When Ga3InSe3S in P3m1 (+1.2% biaxial strain in the (0001) plane) is calculated with SevenNet-l3i5+D3(BJ) (machine-learned potential), the average volume per atom is 25 Å3/atom. We ran GGA-PBE on CuCo2AlO4 in C2/m and found that its average volume per atom is 10 Å3/atom. Experimentally, BiPO4 (P21/m) has a volume of 13.44 Å³/atom (diffraction). When BiPO4 in Cmmm is calculated with PET-OMAD-S (machine-learned potential), the average volume per atom is 12 Å3/atom. When TaTiSi4 in Amm2 is calculated with GGA-PBEsol, the average volume per atom is 14 Å3/atom. When MnCl2 in C2/m is calculated with DFT-LDA, the average volume per atom is 21 Å3/atom. When TaSiC2 in P3m1 is calculated with GGA-PBEsol, the average volume per atom is 12 Å3/atom. When Mg2Bi in P6/mmm is calculated with DFT-LDA, the average volume per atom is 25 Å3/atom. When Ga3P2As in Imm2 (+1.2% uniaxial strain along [001]) is calculated with GFN1-xTB (tight binding), the average volume per atom is 23 Å3/atom. As measured, AlLaO3 (Pm-3m) has a volume of 11.11 Å³/atom (diffraction). We ran GGA-PBEsol on cubic perovskite AlLaO3 and found that its average volume per atom is 11 Å3/atom. We ran GGA-PBEsol on GaScY2N4 in P2/m and found that its average volume per atom is 12 Å3/atom. We ran optB88-vdW on ReMoS2Se2 in P-6m2 (-0.75% uniaxial strain along [11-20]) and found that its average volume per atom is 19 Å3/atom. Experimentally, LiF (Fm-3m) at ambient pressure has a volume of 8.17 Å³/atom (diffraction). When wurtzite LiF in P6_3mc (at 6 GPa) is calculated with LAK, the average volume per atom is 9 Å3/atom. When HgF2 (Fm-3m) is measured, the volume is 14.17 Å³/atom (diffraction). We ran PBE+D3(BJ) on HgF2 in P4_2/mnm and found that its average volume per atom is 17 Å3/atom. Experiment gives Co (Fm-3m) a volume of 11.13 Å³/atom (291 K, diffraction). We ran GGA-PBEsol on fcc Co and found that its average volume per atom is 10 Å3/atom. We ran GGA-PBE on TiHfY2O7 in C2/m (C2/m order with 100% unlike pairs) and found that its average volume per atom is 16 Å3/atom. When NbS2 in P-3m1 (+2% biaxial strain in the (0001) plane) is calculated with GFN1-xTB (tight binding), the average volume per atom is 16 Å3/atom. Experimentally, unstrained FeCo (Pm-3m) has a volume of 11.66 Å³/atom (diffraction). We ran GGA-PBEsol on FeCo in Cmmm (-2% biaxial strain in the (001) plane) and found that its average volume per atom is 11 Å3/atom. When CuNaI2 in R-3m is calculated with PET-OMAD-S (machine-learned potential), the average volume per atom is 27 Å3/atom. When W4S3Te5 in P3m1 is calculated with DFT-LDA, the average volume per atom is 21 Å3/atom. When SiC (R3m) is measured, the volume is 10.33 Å³/atom (diffraction). When 4H-SiC in P6_3mc is calculated with WC, the average volume per atom is 10 Å3/atom. We ran r2SCAN meta-GGA on CSi5 in P-6m2 (+1% biaxial strain in the (0001) plane) and found that its average volume per atom is 17 Å3/atom. Measurements on unstrained Sc2Si2O7 (C2/m) find a volume of 11.47 Å³/atom (diffraction). When thortveitite-type Sc2Si2O7 (-1% biaxial strain in the (001) plane) is calculated with GGA-PBEsol, the average volume per atom is 11 Å3/atom. When MnKS2 in C2/c (+0.8% uniaxial strain along [100]) is calculated with GGA-PBE, the average volume per atom is 25 Å3/atom. We ran GGA-PBE on MoVS2 in P-3m1 and found that its average volume per atom is 14 Å3/atom.